{"formula": "L11 PtCu", "sg": "R-3m", "case": "+4.5% biaxial strain in the (11-20) plane, other dimensions held", "xc": "LDA (VWN)", "electronic DOS in a window of about ±0.2 eV centered on the Fermi energy [states/eV per atom]": 0.477, "average Fermi velocity [10⁵ m/s]": 6.911}
{"formula": "silver aluminum sulfide AgAlS2", "sg": "P63/mmc", "xc": "GGA-PBEsol", "cell volume per atom [Å³/atom]": 19, "lab value": "AgAlS2 (P3m1): volume = 18.14 Å³/atom (diffraction)"}
{"formula": "Mo-Al compound MoAl3", "sg": "P63/mmc", "case": "with the lattice vectors of TiAl3", "xc": "HSE06", "theoretical bandgap energy [eV]": 0.0, "lab value": "unstrained MoAl3 (phase not stated): band gap = 0 eV (metallic, no gap)"}
{"formula": "AgAuAl2Se4", "sg": "I-4", "case": "on the lattice of AgAuGa2Se4", "xc": "HSE06", "theoretical bandgap energy [eV]": 1.6}
{"formula": "Mg-La-Y compound Mg4La5Y3", "sg": "I4/mmm", "xc": "HSE06", "electronic DOS in a window of about ±0.4 eV centered on the Fermi energy [states/eV per atom]": 0.989, "ΔH_mix relative to MgLa2 (P4/mmm) and MgY2 (P4/mmm) [meV per atom]": 0.122}
{"formula": "ordered Bi2Te0.5Se2.5", "sg": "Cm", "xc": "rVV10", "cell volume per atom [Å³/atom]": 31}
{"formula": "W2SnS3Se3", "sg": "Cm", "case": "-1.6% (001) biaxial strain", "xc": "TASK", "theoretical Eg^dir [eV]": 0.823}
{"formula": "sodium cadmium tin oxide Na2CdSnO4", "sg": "I-4", "xc": "LDA", "remark": "doubtful", "hole eff. mass (directional harmonic avg.) [m_e]": 1.134}